Simulation summary

orthorhombic GeIn2S in Pmn21, at 3 GPa by PET-OMat-S+D3(BJ) (machine-learned potential) → atomic volume 25.8 A^3/atom
tetragonal Al2TaZn in I-4m2 by HSE12s → atomic volume 15.7 A^3/atom
trigonal Cd3MgSSe3 in P3m1, (0001) biaxial strain, ε = -3% by DFT-r2SCAN → harmonic average of the effective mass of holes over crystal directions 0.373 mₑ, energy relative to the unstrained structure 14.31 meV atom⁻¹, average in-plane normal stress (+ tensile, − compressive) -2.728 GPa
triclinic C10H8N2S in P-1 by r2SCAN+D3(BJ) (remark: doubtful: two programs disagree under rVV10) → length of lattice vector b 8.108 Å [observed: a = 5.628, b = 8.359, c = 10.3 Å (120 K, X-ray diffraction, on the paper's own axes)]